DFT results

r²SCAN+rVV10 predicts that trigonal ordered Cd<sub>0.8</sub>Zn<sub>0.2</sub> in P-3m1 has a density of 8.60 g/cm³, a cohesive energy of 1.34 eV/atom and a states at Fermi level of 0.293 per eV per atom. In experiments on BiB3O6 (C2), the volume is 11.13 Å³/atom (diffraction). r²SCAN predicts that beta-BiB<sub>3</sub>O<sub>6</sub> (nonmagnetic calculation) has a volume of 11 Å³/atom. r²SCAN gives cubic LaPt<sub>3</sub>S<sub>4</sub> in Pm-3n a net moment of 0.0 μB/atom. r²SCAN+rVV10 gives the (0001) surface of Rh3TlB2 in R3m a surface energy of 0.8 J/m2. r²SCAN predicts that LaCu4Ag in F-43m has a volume of 16 Å³/atom. In the lab, Al on GaP shows a Schottky barrier for electrons of 1.07 eV (300 K, n-type). LDA predicts that Al/GaP(110) has an electron barrier of 1.92 eV, a log10 of the density of mid-gap states of 14.25 per eV and cm² and a work of separation of 2.21 J/m². HSE06 with PBE spin-orbit shift and PBE potential alignment gives the Ga<sub>3</sub>InAs<sub>3</sub>Sb/Ge heterojunction with cation–Ge interface bonds and +1% strain in the Ge (remark: positive if it keeps its carrier in the second material) a valence band offset of 0.456 eV and a conduction band offset of -0.439 eV. r²SCAN predicts that a tetragonal LaThN<sub>2</sub>(100) slab in I4<sub>1</sub>/amd has a surface energy of 0.9 J/m2.